When a neutral vacant Al site (next to 4 P) in Al$_{3}$P$_{2}$As [P3m1] (24 atoms per supercell) is calculated with PBE0 (remark: doubtful: the moment doesn't fit the electron count, so bands are partly filled on this k-mesh), the computed max. energy gap near E$_{F}$ is 1.061 eV, the computed energy separation between the highest filled and lowest empty states is 0.000 eV, the total magnetic moment per cell is 1.5 Bohr magnetons and the maximum atom-resolved spin moment is 0.303 Bohr magnetons.
We ran HSE06@PBE on Sb incorporated on the Ge sublattice (site 1 of 2) in GeSe$_{2}$ (germanium(IV) selenide) [Fdd2] (1 out of 12) and found that its computed max. energy gap near E$_{F}$ is 0.683 eV, its computed energy separation between the highest filled and lowest empty states is 0.592 eV, its total magnetic moment per cell is 1 Bohr magnetons and its maximum atom-resolved spin moment is 0.134 Bohr magnetons. Experimentally, undoped GeSe2 (amorphous) has an optical gap of 2.24 eV (298 K, approximate).
We ran GGA-PBEsol on a neutral vacant O site (3-fold site) in YNbO$_{4}$ (yttrium orthoniobate) [P2/c] (24 atoms per supercell) and found that its computed max. energy gap near E$_{F}$ is 2.740 eV and its computed energy separation between the highest filled and lowest empty states is 0.562 eV. Experiment gives undoped YNbO4 (C2/c) a band gap of 4.1 eV (powder, absorption edge and luminescence excitation).
When a neutral Pt vacancy in Cs2PtI6 [Fm-3m] (36-atom cell) is calculated with GGA-PBE, the computed max. energy gap near E$_{F}$ is 0.485 eV and the computed energy separation between the highest filled and lowest empty states is 0.000 eV. As measured, undoped Cs2PtI6 (Fm-3m) has a band gap of 1.3 eV (powder, experimental gap).
We ran DFT-LDA on Se substituting for Sb in LiSrSb [Pnma] (1 in 8) and found that its computed max. energy gap near E$_{F}$ is 0.615 eV and its computed energy separation between the highest filled and lowest empty states is 0.000 eV.
When a neutral Mg vacancy (site 1 of 3) in MgSnO2 [Pm] (24-atom cell) is calculated with DFT-LDA, the computed max. energy gap near E$_{F}$ is 0.797 eV and the computed energy separation between the highest filled and lowest empty states is 0.797 eV.
When Ge incorporated on the Si sublattice in Li$_{2}$CaSiO$_{4}$ (lithium calcium orthosilicate) [I-42m] (1 out of 4) is calculated with GGA-PBEsol, the computed max. energy gap near E$_{F}$ is 4.923 eV and the computed energy separation between the highest filled and lowest empty states is 4.923 eV.
We ran LAK on a neutral Hg-on-Cd antisite (site 4 of 5) in Cd$_{5}$HgS$_{6}$ [P3m1] (36 atoms per supercell) and found that its computed max. energy gap near E$_{F}$ is 1.270 eV and its computed energy separation between the highest filled and lowest empty states is 1.270 eV.
When Si$_{5}$GeN$_{8}$ [Pm] is calculated with HSE06@PBE, the computed max. energy gap near E$_{F}$ is 5.636 eV and the computed energy separation between the highest filled and lowest empty states is 5.636 eV.
When neutral interstitial Cu in LaYTa$_{2}$O$_{8}$ [C2] (24 atoms per supercell) is calculated with r²SCAN, the computed max. energy gap near E$_{F}$ is 1.828 eV and the computed energy separation between the highest filled and lowest empty states is 0.341 eV.
When Br substituting for I in CdI2-type MgI2 [P-3m1] (1 in 18) is calculated with PBE+D3, the computed max. energy gap near E$_{F}$ is 3.650 eV and the computed energy separation between the highest filled and lowest empty states is 3.650 eV.
We ran r2SCANh on Sc2TaNbO8 [P2] and found that its computed max. energy gap near E$_{F}$ is 4.962 eV and its computed energy separation between the highest filled and lowest empty states is 4.962 eV.